AlHf3 (#223) / DFT (r2SCAN) / near-Fermi-level density of states (DOS, window half-width ≈ 0.2 eV): 0.911 states/eV per atom
CrCo3 (Pm-3m) / r2SCAN+SOC / near-Fermi-level density of states (DOS, window half-width ≈ 0.2 eV): 1.361 states/eV per atom
Fe4Hf3Ta (#123) / PBEsol+SOC / near-Fermi-level density of states (DOS, window half-width ≈ 0.2 eV): 0.603 states/eV per atom / highest spin moment of any atom: 0.638 μB / maximum on-site orbital magnetic moment (absolute value): 0.019 μB
EuLaMn2O6 (#123) / DFT-PBEsol / near-Fermi-level density of states (DOS, window half-width ≈ 0.2 eV): 1.246 states/eV per atom / spin polarisation in the vicinity of the Fermi level: 81.07 % / highest spin moment of any atom: 6.421 μB
cubic Laves phase NpOs2 / hybrid DFT (HSE06) / near-Fermi-level density of states (DOS, window half-width ≈ 0.2 eV): 0.780 states/eV per atom / highest spin moment of any atom: 3.480 μB [observed: ordered moment = 0.4 μB (polycrystal, for Np, Mössbauer hyperfine field)]
BiEu2Sb2 (#71) / BEEF-vdW / near-Fermi-level density of states (DOS, window half-width ≈ 0.2 eV): 1.222 states/eV per atom / spin polarisation in the vicinity of the Fermi level: 71.30 % / highest spin moment of any atom: 6.575 μB
K2Li2CuPdS4 (Cm) / DFT (r2SCAN) / near-Fermi-level density of states (DOS, window half-width ≈ 0.2 eV): 0.251 states/eV per atom
CHf2Pb MAX phase / OFR2 / near-Fermi-level density of states (DOS, window half-width ≈ 0.2 eV): 0.381 states/eV per atom
Ta9Cu (Cmmm), at 3 GPa / DFT-PBEsol / near-Fermi-level density of states (DOS, window half-width ≈ 0.2 eV): 1.170 states/eV per atom
ordered Nb0.5Ta0.5 (#65) / WC / near-Fermi-level density of states (DOS, window half-width ≈ 0.2 eV): 1.447 states/eV per atom / average Fermi velocity: 5.254 10⁵ m/s
AlHfTa (#194), same cell size and shape as HfZrAl / TPSS (remark: doubtful) / near-Fermi-level density of states (DOS, window half-width ≈ 0.2 eV): 0.480 states/eV per atom
InLuSn2 (#129), +1.5% shear deformation between [110] and [001] / DFT-PBEsol / near-Fermi-level density of states (DOS, window half-width ≈ 0.2 eV): 0.420 states/eV per atom / E_strained − E_unstrained: 0.401 meV per atom / tangential stress: 0.322 GPa
GaO3V (#161) / DFT-PBEsol / near-Fermi-level density of states (DOS, window half-width ≈ 0.2 eV): 0.593 states/eV per atom / spin polarisation in the vicinity of the Fermi level: 100 % / highest spin moment of any atom: 1.842 μB
Ni5In2Sn (I4/mmm) / DFT-PBEsol (remark: doubtful) / near-Fermi-level density of states (DOS, window half-width ≈ 0.2 eV): 0.603 states/eV per atom
ordered Sr0.5Ca0.5CuAl3 (#38) / DFT (r2SCAN) / near-Fermi-level density of states (DOS, window half-width ≈ 0.2 eV): 0.341 states/eV per atom
Au2NiPd3 (#123) / MS0 / near-Fermi-level density of states (DOS, window half-width ≈ 0.2 eV): 0.614 states/eV per atom / spin polarisation in the vicinity of the Fermi level: -44.58 % / highest spin moment of any atom: 1.206 μB
C40 Si2V / DFT-PBEsol / near-Fermi-level density of states (DOS, window half-width ≈ 0.2 eV): 0.587 states/eV per atom
Fe3Pd3Pt2 (#166) / hybrid DFT (HSE06) (remark: not the ground state) / near-Fermi-level density of states (DOS, window half-width ≈ 0.2 eV): 0.393 states/eV per atom / spin polarisation in the vicinity of the Fermi level: -46.69 % / highest spin moment of any atom: 3.616 μB
B4TaW2 (#71), +3.38% shear deformation between [100] and [010] / DFT-PBEsol / near-Fermi-level density of states (DOS, window half-width ≈ 0.2 eV): 0.309 states/eV per atom / E_strained − E_unstrained: 9.290 meV per atom / tangential stress: 9.024 GPa
D0a MoNi3 / optB88-vdW / near-Fermi-level density of states (DOS, window half-width ≈ 0.2 eV): 0.812 states/eV per atom
Ni3Mg (I4/mmm), on the lattice of Pd3Mg / TM (remark: doubtful: the average over energy may be far from the value at the Fermi level itself, and can even change the other way) / near-Fermi-level density of states (DOS, window half-width ≈ 0.2 eV): 1.176 states/eV per atom
Rb2MnI6 (Fm-3m), on the lattice of K2MnI6 / vdW-DF2 / near-Fermi-level density of states (DOS, window half-width ≈ 0.2 eV): 0.399 states/eV per atom / spin polarisation in the vicinity of the Fermi level: 22.07 % / highest spin moment of any atom: 3.339 μB
B4C4La (#187), (0001) in-plane biaxial strain of +2.4%, no out-of-plane cell relaxation / DFT (LDA) / near-Fermi-level density of states (DOS, window half-width ≈ 0.2 eV): 0.440 states/eV per atom / E_strained − E_unstrained: 24.13 meV per atom / direction-averaged in-plane stress σ_ip (positive for tension): 12.34 GPa
A15 AuV3 / hybrid DFT (HSE06) / near-Fermi-level density of states (DOS, window half-width ≈ 0.2 eV): 0.695 states/eV per atom
Ag3Co2Ru (#156), same cell size and shape as RuNi3Co2 / rSCAN (remark: doubtful) / near-Fermi-level density of states (DOS, window half-width ≈ 0.2 eV): 0.779 states/eV per atom / spin polarisation in the vicinity of the Fermi level: -6.30 % / highest spin moment of any atom: 1.706 μB
AsC2Hf4Se (#187), (0001) plane strained biaxially by -2.25% / WC / near-Fermi-level density of states (DOS, window half-width ≈ 0.2 eV): 0.290 states/eV per atom
In2NSc6 (#225), (111) plane strained biaxially by +3% / DFT (r2SCAN) / near-Fermi-level density of states (DOS, window half-width ≈ 0.2 eV): 1.018 states/eV per atom / E_strained − E_unstrained: 19.57 meV per atom / direction-averaged in-plane stress σ_ip (positive for tension): 4.987 GPa
CaSSeY (#99) / DFT-PBEsol / near-Fermi-level density of states (DOS, window half-width ≈ 0.2 eV): 0.281 states/eV per atom / shear modulus (VRH average): 47.26 GPa / Hill-averaged Young's modulus: 117.3 GPa / single-crystal elastic constant C11: 132.7 GPa / single-crystal elastic constant C12: 73.26 GPa / single-crystal elastic constant C13: 19.63 GPa
Ni3Sn (#194), uniaxially strained by +3% along [11-20] / BLYP / near-Fermi-level density of states (DOS, window half-width ≈ 0.2 eV): 0.628 states/eV per atom
Be5Fe (#216), uniaxially strained by +3% along [001] / hybrid DFT (HSE06) / near-Fermi-level density of states (DOS, window half-width ≈ 0.2 eV): 0.175 states/eV per atom / spin polarisation in the vicinity of the Fermi level: -47.43 % / highest spin moment of any atom: 2.571 μB
CGe3Si2Zr2 (#35) / DFT (r2SCAN) / near-Fermi-level density of states (DOS, window half-width ≈ 0.2 eV): 0.388 states/eV per atom
MnP-type PRu, external pressure of 12 GPa / TPSS / near-Fermi-level density of states (DOS, window half-width ≈ 0.2 eV): 0.506 states/eV per atom